Calculated properties

Compound; Symmetry; Case; Theory; Remark; Result; lab value
orthorhombic RhSbS; Pmn21, No. 31; uniaxial strain ∥ [100]: -0.75%; MACE-MPA-0 (machine-learned potential); -; "strain energy per atom 0.366 meV per atom; applied uniaxial stress (σ > 0 for tension) -0.792 GPa"; -
Sc4RhAu2Ga; R-3m; at 4.5 GPa; PBEsol; -; density of electronic states g(E) within roughly 0.2 eV on either side of the Fermi level 0.643 states/eV per atom; -
orthorhombic ordered Sc0.2Al0.8N; Imm2, No. 44; -; HSE06; -; computed lowest direct band-gap energy E_dir 3.998 eV; Sc0.2Al0.8N (wurtzite, P63mc): band gap = 5.4 eV (film, optical absorption)
CoIn2; Fm-3m; -; PBEsol; without LO-TO splitting; highest optical phonon frequency at Γ 187 cm^-1; -
CuHg2InS4; Cm; -; r2SCAN; -; "reflectivity at 589 nm 25.92 %; real refractive index (589 nm) 2.971; k at 589 nm 0.524; real refractive index (193 nm) 2.029; k at 193 nm 1.415"; -
La3ZrIr2Rh2; P4mm; on the lattice of Y3ZrIr2Rh2; r2SCAN; -; density of electronic states g(E) within roughly 0.2 eV on either side of the Fermi level 0.519 states/eV per atom; -
trigonal WMo2S2Se2Te2; P3m1, No. 156; P3m1 ordering, 8% unlike pairs; rVV10; -; volume 22.5 Å³/atom; -
triclinic C17H10FN3O2; P-1, No. 2; at 1.5 GPa; r2SCAN+D3(BJ); without LO-TO splitting; highest optical phonon frequency at Γ 3298 cm^-1; -
SrCu2GeSb2; P-3m1; -; MS-PBEl; -; volume 22.6 Å³/atom; -
tetragonal VCo6Ge; P4/mmm, No. 123; (001) biaxial strain, ε = -1.5%; r2SCAN; doubtful; "density of electronic states g(E) within roughly 0.2 eV on either side of the Fermi level 1.018 states/eV per atom; spin polarisation in the vicinity of the Fermi level -46.30 %; maximum local spin moment 1.756 Bohr magnetons"; -
Sr3MgO; Pm-3m; -; HSE06; -; computed band gap E_g 0.00 eV; -
orthorhombic PdNO2F6; Cmmm, No. 65; -; rev-vdW-DF2; -; "density of electronic states g(E) within roughly 0.2 eV on either side of the Fermi level 0.672 states/eV per atom; spin polarisation in the vicinity of the Fermi level -61.15 %; maximum local spin moment 0.366 Bohr magnetons"; -
orthorhombic cadmium tin diarsenide; Ama2, No. 40; -; SevenNet-l3i5 (machine-learned potential); -; volume 29.7 Å³/atom; -
trigonal VMo2Si3C6; P3m1, No. 156; uniaxial strain ∥ [1-100]: +2%; mBEEF; -; "density of electronic states g(E) within roughly 0.4 eV on either side of the Fermi level 0.296 states/eV per atom; strain energy per atom 4.060 meV per atom; applied uniaxial stress (σ > 0 for tension) 5.848 GPa"; -
orthorhombic CoRu5; Amm2, No. 38; -; PET-OMat-S (machine-learned potential); -; volume 13.3 Å³/atom; -
monoclinic Al2Ga4SbPAs4; Cm, No. 8; -; r2SCAN; -; volume 23.3 Å³/atom; -